Calculated properties

Hg3Se4Tl2 (C2/c), geometry: r2SCAN-rVV10 by G0W0 and the Wannier-Mott model, for the lowest exciton, which may be dark or indirect (remark: estimated for the indirect exciton, with the direct one at 1.98 eV, and with the binding by the Wannier–Mott model) -> computed optical gap 1.90 eV; vs expt.: optical gap = 1.57 eV (at an unstated temperature)
kamiokite (Fe2Mo3O8), at the r2SCAN+U geometry by r2SCAN+U with independent particles and HSE06's gap, where absorption reaches 1 per μm -> computed optical gap 1.99 eV; vs expt.: band gap = 1.0 eV (polar hexagonal A2Mo3O8 (kamiokite type), single crystal, optical transmittance)
rocksalt europium(II) telluride, HSE06-optimized structure by r2SCAN with independent particles and HSE06's gap, where absorption reaches 1 per μm (remark: by direct transitions alone, 0.33 eV above the indirect gap) -> computed optical gap 1.87 eV; vs expt.: optical gap = 2.0 eV (4f-5d edge, optical spectroscopy)
kotoite-type nickel orthoborate, at the r2SCAN+U geometry by r2SCAN+U with independent particles and HSE06's gap, where absorption reaches 1 per μm (remark: by direct transitions alone, 0.12 eV above the indirect gap) -> computed optical gap 5.02 eV
CsCl-type thallous bromide, geometry: r2SCAN-rVV10 by r2SCAN with spin-orbit coupling, by independent particles and with the shift to HSE06's gap, where absorption reaches 1 per μm (remark: by direct transitions alone, 0.57 eV above the indirect gap) -> computed optical gap 2.27 eV; vs expt.: band gap = 2.64 eV (cubic, 4.2 K)
cubic spinel cadmium indate, geometry optimized with r2SCAN by r2SCAN with independent particles and HSE06's gap, where absorption reaches 1 per μm (remark: by direct transitions alone, 0.41 eV above the indirect gap) -> computed optical gap 2.93 eV
Al4BaSe7 (Pc), geometry: r2SCAN-rVV10 by G0W0 and the Wannier-Mott model, for the lowest exciton, which may be dark or indirect (remark: with the binding by the Wannier–Mott model) -> computed optical gap 3.97 eV
O6RbScSe2 (P63mc), geometry optimized with r2SCAN by r2SCAN with independent particles and HSE06's gap, where absorption reaches 1 per μm -> computed optical gap 6.13 eV; vs expt.: optical gap = 4.9 eV (298 K, UV-vis diffuse reflectance)
alpha-germanium monoselenide (Pnma), geometry: r2SCAN-rVV10 by r2SCAN+rVV10 with independent particles and r2SCAN+rVV10's gap, where absorption reaches 1 per μm -> computed optical gap 1.54 eV; vs expt.: band gap = 1.16 eV (orthorhombic)
yellow-phase caesium lead iodide, geometry: r2SCAN-rVV10 by G0W0 and the Bethe-Salpeter equation, for the lowest exciton, which may be dark or indirect -> computed optical gap 3.58 eV
orthorhombic perovskite neodymium scandate, geometry optimized with r2SCAN by r2SCAN with independent particles and HSE06's gap, where absorption reaches 1 per μm (remark: 4f levels left out) -> computed optical gap 6.22 eV; vs expt.: NdScO3 (Pnma): band gap = 5.52 eV (film, ellipsometry)
sodium telluride (Fm-3m), geometry: r2SCAN-rVV10 by r2SCAN+rVV10 with independent particles and HSE06's gap, where absorption reaches 1 per μm -> computed optical gap 2.95 eV